Q: What does LDA give for CsPb2I5 (I4/mcm)?
A: The calculated smallest direct gap is 1.855 eV.

Task: estimate the PBEsol result for Sr4PtO6 (R-3c) (+2% uniaxial strain along [1-100]) (remark: doubtful).
Answer: electron effective mass 2.14 m_e

Experimentally, MnI2 (P-3m1) has a band gap of 4.4 eV (film, 1 layer, scanning tunnelling microscopy and spectroscopy).
Task: estimate the rev-vdW-DF2 result for MnI2 (C2/m) (+0.8% uniaxial strain along [010]).
Answer: calculated band gap 1.13 eV

Task: estimate the HSE06@PBE result for ordered Cd0.875Zn0.125S (P3m1).
Answer: calculated band gap 2.18 eV

Q: What does HSE06@PBE give for GeSi2O6 (C2) (+1% uniaxial strain along [001])?
A: The calculated band gap is 6.67 eV.

Experiment gives PbSe0.5Te0.5 (alloy, Fm-3m) a band gap of 0.3 eV (300 K, optical gap).
Q: What does PBE give for Pb2SeTe (R-3m)?
A: The calculated band gap is 0.48 eV.

Q: What does PET-OMAD-S (machine-learned potential) give for Ti3Ta2 (P3m1)?
A: The shear modulus (Hill average) is 23.89 GPa, the Young's modulus (Hill average) is 67.85 GPa, the elastic constant C11 is 176.3 GPa, the elastic constant C12 is 152.4 GPa, the elastic constant C13 is 94.51 GPa and the elastic constant C33 is 237.6 GPa.

In experiments on CaZrO3 (perovskite type, Pnma), the density is 4.621 g/cm³ (X-ray cell volume).
Task: estimate the LDA result for CaZrO3 (P3m1).
Answer: lattice constant a 3.526 Å, lattice constant c 5.599 Å, density 4.940 g/cm³, mean distance to the nearest neighbour 2.123 Å, shortest distance from O to its first shell of neighbours 1.981 Å and longest distance from O to its first shell of neighbours 2.584 Å

Task: estimate the HSE06@PBE result for zinc-blende GeC (F-43m).
Answer: calculated band gap 2.40 eV

Q: What does PBEsol give for LiCrS2 (C2/m)?
A: The magnetic moment is 0.00 μB/atom.

Task: estimate the LDA result for a 2D sheet of GaBCO (remark: doubtful).
Answer: ionization potential 6.63 eV

Q: What does PBE give for Al2NP (P3m1) (-0.75% biaxial strain in the (10-10) plane)?
A: The energy relative to the unstrained cell is 1.273 meV/atom and the mean in-plane stress, positive in tension is -1.792 GPa.

Q: What does LDA give for ordered W0.5Mo0.5S2 (P-6m2) (-1% biaxial strain in the (0001) plane)?
A: The volume is 16.7 Å³/atom.

Q: What does MACE-MPA-0 (machine-learned potential) give for Si4C3Ge (Cm) (-3% uniaxial strain along [100])?
A: The energy relative to the unstrained cell is 7.445 meV/atom and the uniaxial stress, positive in tension is -6.114 GPa.

Task: estimate the vdW-DF-C09 result for Ti3Nb2Al3 (P63/mcm) (remark: doubtful: it includes the strain energy of another functional's geometry).
Answer: formation energy -0.21 eV/atom

Q: What does RPBE give for C15 MgCu2 (at 10 GPa)?
A: The density of states within about 0.2 eV of the Fermi level is 0.405 states/eV per atom.